Task: estimate the DFT-r2SCAN result for monoclinic InAl₄As₂Sb₃ (Cm, #8) (+2% uniaxial strain along [010], other dimensions held) (remark: without LO-TO splitting).
Answer: highest zone-center phonon frequency 335 cm-1

Task: estimate the DFT-r2SCAN result for orthorhombic Sr₃GeO (Imma, #74) (on the lattice of Ba3GeO) (remark: without LO-TO splitting).
Answer: highest zone-center phonon frequency 245 cm-1

Q: What does DFT-r2SCAN give for tetragonal AgHf₂Ti (P4/mmm, #123) (remark: without LO-TO splitting)?
A: The highest zone-center phonon frequency is 236 cm-1.

Q: What does DFT-r2SCAN give for CaLaNi2Si4 (Amm2) (+2% biaxial strain in the (100) plane) (remark: without LO-TO splitting)?
A: The highest zone-center phonon frequency is 381 cm-1.

Q: What does DFT-r2SCAN give for triclinic Zn₃CdSSe₂Te (P1, #1) (+1.6% uniaxial strain along [001]) (remark: without LO-TO splitting)?
A: The highest zone-center phonon frequency is 284 cm-1.

Task: estimate the PET-OMat-S (machine-learned potential) result for tetragonal Ba₂SrCa₇Mg₂ (I4mm, #107) (remark: without LO-TO splitting).
Answer: highest zone-center phonon frequency 184 cm-1

Q: What does DFT (LDA) give for WCu4Al3 (I4/mmm) (remark: without LO-TO splitting)?
A: The highest zone-center phonon frequency is 387 cm-1.

Task: estimate the DFT-r2SCAN result for tetragonal CaIrSn (P4/nmm, #129) (remark: without LO-TO splitting).
Answer: highest zone-center phonon frequency 207 cm-1

Task: estimate the Stillinger-Weber (force field) result for 8H-zinc sulphide (P6₃mc, #186) (-1.2% biaxial strain in the (10-10) plane) (remark: without LO-TO splitting).
Answer: highest zone-center phonon frequency 478 cm-1
Experiment gives unstrained ZnS (F-43m) a highest zone-centre phonon of 276.9 cm⁻¹ (inelastic neutron scattering at room temperature).

Q: What does DFT-r2SCAN give for orthorhombic In₄GaAsSb₄ (Imm2, #44) (+2.4% biaxial strain in the (001) plane, other dimensions held) (remark: without LO-TO splitting)?
A: The highest zone-center phonon frequency is 197 cm-1.

Task: estimate the DFT-PBEsol result for orthorhombic Cd₂HgTe₃ (Imm2, #44) (remark: without LO-TO splitting).
Answer: highest zone-center phonon frequency 153 cm-1

Q: What does DFT-PBEsol give for FeGe2 (I4/mcm) (-2.4% uniaxial strain along [001], other dimensions held) (remark: without LO-TO splitting)?
A: The highest zone-center phonon frequency is 334 cm-1.

Task: estimate the PET-MAD-S 1.6 (machine-learned potential) result for orthorhombic WPdPt (Cmcm, #63) (+3.6% biaxial strain in the (100) plane) (remark: without LO-TO splitting).
Answer: highest zone-center phonon frequency 207 cm-1

Q: What does DFT-PBEsol give for hexagonal ZrPdP (P-62m, #189) (remark: without LO-TO splitting)?
A: The highest zone-center phonon frequency is 344 cm-1.

Q: What does DFT-PBEsol give for tetragonal Ni₃Sn (I4/mmm, #139) (-2% biaxial strain in the (110) plane) (remark: without LO-TO splitting)?
A: The highest zone-center phonon frequency is 273 cm-1.

Q: What does DFT-HSE06 give for tetragonal AuHg₂AlS₄ (I-42m, #121) (on the lattice of AgHg2AlS4) (remark: without LO-TO splitting)?
A: The highest zone-center phonon frequency is 412 cm-1.